Q: What does DFT-r2SCAN give for Ba₅B₃O₉F (Pnma, #62)?
A: The theoretical least direct gap is 4.61 eV.
In the lab, it shows an optical gap of 5.42 eV (orthorhombic, Sr5(BO3)3F type, single crystal, 80 K, optical absorption).

Q: What does PET-OMAD, harmonic, on a structure that the potential relaxed and DFT didn't give for B1 potassium fluoride (remark: without LO-TO splitting)?
A: The highest zone-center phonon is 174 cm⁻¹.
Measurements on KF (Fm-3m) find a highest zone-centre phonon of 185.8 cm⁻¹.

Task: estimate the vdW-DF-cx result for chalcopyrite cadmium silicon phosphide.
Answer: formation energy -0.19 eV per atom
In experiments on CdSiP2 (I-42d), the formation enthalpy is -108.8 kJ/mol.

Q: What does G0W0@HSE06 give for Mn2ZnAs2 (P-3m1) (on the r2SCAN structure)?
A: The theoretical band gap is 1.16 eV.

Task: estimate the LAK result for pyrochlore neodymium zirconate.
Answer: formation energy -3.78 eV per atom
Experiment gives Nd2Zr2O7 (Fd-3m) a formation enthalpy of -4122 kJ/mol, or -3.8835 eV/atom (298 K).

Task: estimate the B3LYP result for C15 Ir₂Y (Fd-3m, #227).
Answer: lattice constant a 7.617 Å
In the lab, Ir2Y (Fd-3m) shows a = 7.524 Å (C15 Cu2Mg type).

Q: What does BLYP give for double perovskite barium gadolinium niobate (I4/m, #87)?
A: The electronic permittivity is 4.83.

Q: What does LC-ωPBE give for CrVO4-type indium vanadate (r2SCAN-optimized structure)?
A: The theoretical band gap is 10.25 eV.

Task: estimate the DFT-r2SCAN result for Ru₃Ba₄O₁₀ (Cmce, #64).
Answer: cohesive energy 5.41 eV per atom

Q: What does BEEF-vdW give for diamond (carbon)?
A: The TO phonon at Γ is 1299 cm⁻¹ and the LO phonon at Γ is 1299 cm⁻¹.
As measured, it has a zone-centre TO phonon of 1332 cm⁻¹ (diamond, 12C isotope, Raman) and a zone-centre LO phonon of 1335 cm⁻¹ (diamond).

Task: estimate the r2SCAN+D4 result for chalcopyrite copper indium sulfide (I-42d, #122).
Answer: lattice constant a 5.498 Å and lattice constant c 11.098 Å
Measurements on it find a = 5.51 Å (chalcopyrite).

Task: estimate the SCAN result for calomel (dimercury dichloride).
Answer: theoretical band gap 3.07 eV
Experimentally, it has a band gap of 3.5 eV.

Task: estimate the r2SCANh result for CuN3 (I41/a).
Answer: theoretical least direct gap 2.33 eV
When it is measured, the band gap is 4.17 eV.

Q: What does r2SCANh give for rock-salt rubidium fluoride?
A: The theoretical band gap is 7.35 eV.
Experimentally, RbF (Fm-3m) has a band gap of 10.3 eV (rock salt, mostly low-temperature values).

Q: What does vdW-DF-cx give for Magnéli phase V₅O₉?
A: The lattice constant a is 5.445 Å, the lattice constant b is 6.990 Å, the lattice constant c is 8.326 Å, the cell angle α is 69.15 degrees, the cell angle β is 75.23 degrees and the cell angle γ is 70.87 degrees.
As measured, V5O9 (P-1) has a = 5.467, b = 7.007 Å (X-ray diffraction, on the paper's own axes).

Task: estimate the BLYP result for Mg3(BO3)2 (Pnnm).
Answer: electronic permittivity 2.83

Task: estimate the DFT-PBE result for IrGe (Pnma).
Answer: lattice constant a 5.597 Å, lattice constant b 3.632 Å and lattice constant c 6.321 Å
In the lab, it shows a = 5.611, b = 3.49, c = 6.281 Å (diffraction, on the paper's own axes).

Task: estimate the DFT (LDA) result for rutile GeO2 (P42/mnm).
Answer: isotropic shear modulus 141 GPa, isotropic Young's modulus 357 GPa, isotropic Poisson's ratio 0.264, elastic constant C11 320 GPa, elastic constant C12 197 GPa and elastic constant C13 180 GPa
Experimentally, GeO2 (P42/mnm) has a shear modulus of 150.9 GPa (rutile, 293 K, Hill average of single-crystal elastic constants, ultrasonic pulse), a Young's modulus of 378 GPa (tetragonal), a Poisson's ratio of 0.26 (tetragonal), a C11 of 337.2 GPa (single crystal, ultrasonics), a C12 of 188.2 GPa (single crystal, ultrasonics) and a C13 of 187.4 GPa (single crystal, ultrasonics).

Q: What does optB88-vdW give for PbBiO2Cl (Cmcm)?
A: The formation energy is -1.48 eV per atom.

Task: estimate the rVV10 result for Hg3AsS4Cl (P63mc).
Answer: formation energy -0.26 eV per atom

Q: What does AM05 give for CsSbS₂ (P2₁/c, #14)?
A: The volume is 33.2 Å³ per atom.
When it is measured, the volume is 32.64 Å³/atom (diffraction).

Task: estimate the HSE06+D3 result for zinc aluminate spinel (remark: the highest of several).
Answer: LO phonon at Γ 855 cm⁻¹

Q: What does QSGW give for rock-salt SrS (Fm-3m) (on the r2SCAN+rVV10 structure)?
A: The theoretical band gap is 5.06 eV.
In experiments on it, the band gap is 4.1 eV.

Q: What does G0W0@HSE06 give for Zn2GeO4 (R-3) (on the r2SCAN structure)?
A: The theoretical least direct gap is 5.45 eV.
As measured, it has a band gap of 4.68 eV.